{"formula": "LaAuGe", "sg": "P6₃mc, no. 186", "case": "at 0.5 gigapascals", "xc": "DFT (r2SCAN)", "remark": "doubtful", "average DOS within approximately ±0.2 eV of the Fermi level [states/eV per atom]": 0.194}
{"formula": "AlNbCO", "sg": "P3m1, no. 156", "xc": "DFT-PBEsol", "single-crystal elastic constant C13 [GPa]": 88.49, "single-crystal elastic constant C33 [GPa]": 213.8, "single-crystal elastic constant C44 [GPa]": 40.28, "unscreened plasma energy averaged over polarisation directions [eV]": 2.567, "intraband plasma energy for polarisation parallel to the basal plane [eV]": 2.514, "Drude plasma frequency for light polarized along c [eV]": 2.671}
{"formula": "Sr4SO3", "sg": "Pm-3m", "xc": "DFT-PBEsol", "calculated density [g/cm^3]": 4.505, "mean NN distance [Å]": 2.707, "unit-cell parameter a [Å]": 5.414, "average distance d_avg from O to the 6 nearest atoms [Å]": 2.707, "average distance d_avg from S to the 6 nearest atoms [Å]": 2.707}
{"formula": "KNa3I4", "sg": "Pm-3m", "xc": "DFT-PBE", "longitudinal wave velocity of the polycrystalline aggregate [km s⁻¹]": 2.645, "polycrystalline shear wave velocity [km s⁻¹]": 1.481, "Debye temperature from elastic constants [K]": 146.0}
{"formula": "wolframite InTaO₄", "sg": "P2/c, no. 13", "xc": "DFT-PBEsol", "directionally averaged hole effective mass (harmonic mean) [mₑ]": 1.981, "shear modulus (VRH average) [GPa]": 71.48, "E_Hill [GPa]": 189.5, "νH": 0.326, "longitudinal wave velocity of the polycrystalline aggregate [km s⁻¹]": 5.798}
{"formula": "Na₃LiCl₄", "sg": "Pm-3m, no. 221", "xc": "PBE+D4", "remark": "doubtful: the cell and its end members may not have kept one structure", "ΔH_mix relative to LiCl (Fm-3m) and NaCl (Fm-3m) [meV per atom]": 26.54}
{"formula": "TaWMoC2", "sg": "R3m", "xc": "PET-OMat-S (machine-learned potential)", "ΔEf [eV/atom]": -0.16}
{"formula": "Al₃P₂N", "sg": "Cmc2₁, no. 36", "xc": "DFT-PBEsol", "⟨ε∞⟩": 8.146, "Tr(κL)/3 at room temperature [W m⁻¹ K⁻¹]": 45.73, "directionally averaged lattice thermal conductivity at room temperature without isotope scattering [W m⁻¹ K⁻¹]": 45.74, "long-wavelength index of refraction (isotropic average)": 2.854}
{"formula": "rhombohedral Al₄C₃", "case": "-2.4% (0001) biaxial strain, out-of-plane dimension fixed", "xc": "PET-OMat-S (machine-learned potential)", "energy difference ΔE with respect to the unstrained lattice [meV per atom]": 19.25, "⟨σ∥⟩ (tension positive) [GPa]": -11.65}
{"formula": "rutile GeO2", "sg": "P42/mnm", "case": "+1.5% biaxial strain in the (001) plane", "xc": "PBEsol on HSE06 bands + spin-orbit coupling", "μn (directional avg., T = 300 K) [cm²/(V s)]": 351.0, "average electron mobility in the strained plane at room temperature [cm²/(V s)]": 311.6, "electron mobility perpendicular to the strained plane at room temperature [cm²/(V s)]": 429.8}
{"formula": "LiI", "sg": "Pm-3m, no. 221", "xc": "DFT-PBEsol", "V/N [Å³/atom]": 27.6, "measured": "LiI (Fm-3m): volume = 27.00 Å³/atom (diffraction)"}
{"formula": "CdMgTe₂", "sg": "R3m, no. 160", "xc": "DFT-PBE", "average electron effective mass [mₑ]": 0.11}
{"formula": "AlBAs₂", "sg": "R3m, no. 160", "case": "at 20 gigapascals", "xc": "DFT-PBEsol", "lowest optical phonon frequency at Γ (imaginary shown as negative) [cm^-1]": 44.75}
{"formula": "zinc-blende AlP", "sg": "F-43m", "case": "+2% uniaxial strain along [111]", "xc": "PET-OMAD-S (machine-learned potential)", "V/N [Å³/atom]": 20.7}
{"formula": "hexagonal CdS", "case": "at 4.5 gigapascals", "xc": "DFT (LDA)", "directionally averaged hole effective mass (harmonic mean) [mₑ]": 0.309, "measured": "CdS (P63mc) at ambient pressure: hole mass = 0.8 m_e (300 K)"}
{"formula": "In₂AlPAs₂", "sg": "I-4m2, no. 119", "xc": "DFT-PBE", "ΔEf [eV/atom]": -0.32}
{"formula": "CuPd₃", "sg": "Pm-3m, no. 221", "xc": "LAK", "remark": "doubtful: it includes the strain energy of another functional's geometry", "ΔH_mix from the Fm-3m end members Pd and Cu [meV per atom]": -83.37}
{"formula": "GeSi₃", "sg": "P-4m2, no. 115", "case": "-2.4% (001) biaxial strain", "xc": "hybrid DFT (HSE06)", "computed minimum vertical band gap [eV]": 1.591}
{"formula": "Li₂PdO₂", "sg": "Immm, no. 71", "xc": "LAK", "remark": "doubtful", "directionally averaged hole effective mass (harmonic mean) [mₑ]": 2.383}
{"formula": "Ti", "sg": "P6/mmm", "xc": "AM05", "V/N [Å³/atom]": 16.5, "measured": "Ti (P63/mmc): volume = 17.66 Å³/atom (diffraction)"}
{"formula": "ZnHg3Te4", "sg": "P-43m", "xc": "DFT-PBEsol", "bulk modulus B0 [GPa]": 44}
{"formula": "NiAs-type NiSb", "xc": "DFT-PBEsol", "basal-plane ρλ [10⁻¹⁶ Ω m²]": 9.508, "ρ0λ along c [10⁻¹⁶ Ω m²]": 10.20}
{"formula": "zinc-blende BP", "xc": "PBEsol+D3(BJ)", "average electron effective mass [mₑ]": 0.31, "measured": "electron mass = 0.67 m_e (zincblende, 300 K)"}
{"formula": "Pt2Si", "sg": "I4/mmm", "case": "+0.5% biaxial strain in the (001) plane", "xc": "DFT-PBE", "average DOS within approximately ±0.2 eV of the Fermi level [states/eV per atom]": 0.261, "mean Fermi velocity ⟨vF⟩ [10⁵ m/s]": 10.04, "energy difference ΔE with respect to the unstrained lattice [meV per atom]": 0.769, "⟨σ∥⟩ (tension positive) [GPa]": 1.480}